crystal	symmetry	system	method	remark	result	measured
ZrTaMoSi6	P2	-	SCAN+rVV10	-	density of states within about 0.2 eV of the Fermi level 0.279 states/eV per atom	-
Zn<sub>2</sub>ZrTi	P4mm	on the lattice of Mg2ZrTi	rev-vdW-DF2	-	density of states within about 0.2 eV of the Fermi level 0.838 states/eV per atom; mean Fermi velocity 3.410 10⁵ m/s	-
NbTi	Cmmm	on the lattice of NbAl	r2SCAN	-	density of states within about 0.2 eV of the Fermi level 1.551 states/eV per atom; mean Fermi velocity 3.759 10⁵ m/s; Drude plasma energy (mean over directions) 6.767 eV; resistivity times mean free path, ρλ (mean over directions) 4.936 10⁻¹⁶ Ω m²	-
Sc<sub>3</sub>Se<sub>2</sub>S	Immm	+2% uniaxial strain along [001]	LDA	-	density of states within about 0.2 eV of the Fermi level 0.512 states/eV per atom; energy relative to the unstrained cell 2.364 meV/atom; uniaxial stress, positive in tension 2.069 GPa	-
V	Im-3m	-	r2SCAN	-	density of states within about 0.2 eV of the Fermi level 1.689 states/eV per atom; mean Fermi velocity 4.116 10⁵ m/s; Drude plasma energy (mean over directions) 8.197 eV; resistivity times mean free path, ρλ (mean over directions) 3.541 10⁻¹⁶ Ω m²	plasma energy 5.16 eV (Drude fit by eye to infrared optical constants)
W<sub>3</sub>SSe<sub>5</sub>	P3m1	-	EV93	-	density of states within about 0.2 eV of the Fermi level 0.404 states/eV per atom	-
Hf2RuPd	P4/mmm	-	HSE06	-	density of states within about 0.2 eV of the Fermi level 0.549 states/eV per atom; mean Fermi velocity 5.566 10⁵ m/s	-
SrScZn<sub>4</sub>	Pmmm	-	HSE06	-	density of states within about 0.2 eV of the Fermi level 0.484 states/eV per atom; shear modulus (Hill average) 26.64 GPa; Young's modulus (Hill average) 67.13 GPa; Poisson's ratio (Hill average) 0.260; longitudinal speed of sound in a polycrystal 3.958 km/s; transverse speed of sound in a polycrystal 2.253 km/s	-
BaAl<sub>2</sub>GaSi	I4mm	-	r2SCAN+SOC	-	density of states within about 0.2 eV of the Fermi level 0.422 states/eV per atom	-
Lu3N2	R-3m	-	AM05	-	density of states within about 0.2 eV of the Fermi level 0.535 states/eV per atom	-
HfTe	P-6m2	-	LDA	-	density of states within about 0.2 eV of the Fermi level 0.123 states/eV per atom	-
Zn<sub>5</sub>AuCu<sub>2</sub>	I4/mmm	-	rMS-RPBEl	-	density of states within about 0.2 eV of the Fermi level 0.232 states/eV per atom	-
Nb<sub>4</sub>AsP<sub>3</sub>	Pmm2	-1.5% biaxial strain in the (001) plane	MS-PBEl	-	density of states within about 0.2 eV of the Fermi level 0.140 states/eV per atom; energy relative to the unstrained cell 8.800 meV/atom; mean in-plane stress, positive in tension -5.580 GPa	-
PtRuNi2Si2	P4mm	-	HSE06	-	density of states within about 0.2 eV of the Fermi level 0.276 states/eV per atom; shear modulus (Hill average) 69.44 GPa; Young's modulus (Hill average) 190.4 GPa; elastic constant C11 277.1 GPa; elastic constant C12 240.8 GPa; elastic constant C13 200.5 GPa	-
Ni<sub>5</sub>PTe<sub>2</sub>	I4/mmm	-	LDA	doubtful: it relaxed to a cell whose proportions differ from the given one's by over 8%	density of states within about 0.2 eV of the Fermi level 0.740 states/eV per atom	-
ScNi<sub>5</sub>	F-43m	-	HSE06	-	density of states within about 0.2 eV of the Fermi level 0.730 states/eV per atom; shear modulus (Hill average) 82.64 GPa; Young's modulus (Hill average) 213.8 GPa; elastic constant C11 267.6 GPa; elastic constant C12 125.3 GPa; elastic constant C44 91.35 GPa	-
Y<sub>2</sub>Au<sub>2</sub>In	Cmmm	-	LDA	-	density of states within about 0.2 eV of the Fermi level 0.625 states/eV per atom	-
δ′-dititanium nitride	-	-	LDA	-	density of states within about 0.2 eV of the Fermi level 0.433 states/eV per atom	-
BaMgIn3	I-4m2	-	r2SCAN+D3(BJ)-ATM+SOC	-	density of states within about 0.2 eV of the Fermi level 0.304 states/eV per atom	-
La2Ge2Se	R-3m	+2.25% shear strain between [0001] and [11-20]	LDA	-	density of states within about 0.2 eV of the Fermi level 0.385 states/eV per atom; energy relative to the unstrained cell 2.092 meV/atom; shear stress 1.211 GPa	-
LaNi<sub>3</sub>Rh<sub>2</sub>	Cmmm	-	LDA	-	density of states within about 0.2 eV of the Fermi level 1.091 states/eV per atom	-
In<sub>4</sub>Te<sub>3</sub> (tetraindium tritelluride)	R-3m	on the lattice of Bi4Te3	HSEsol	-	density of states within about 0.2 eV of the Fermi level 0.380 states/eV per atom	-
ScRh3B2	P6/mmm	on the lattice of YRh3B2	PBEsol	-	density of states within about 0.2 eV of the Fermi level 0.408 states/eV per atom; Drude plasma energy (mean over directions) 4.691 eV; Drude plasma energy (in the basal plane) 2.706 eV; Drude plasma energy (along c) 7.166 eV; resistivity times mean free path, ρλ (mean over directions) 12.75 10⁻¹⁶ Ω m²; resistivity times mean free path, ρλ (in the basal plane) 30.88 10⁻¹⁶ Ω m²	-
Ca<sub>2</sub>RuNiGe<sub>2</sub>	P-4m2	-	MS-B86bl	-	density of states within about 0.2 eV of the Fermi level 0.558 states/eV per atom	-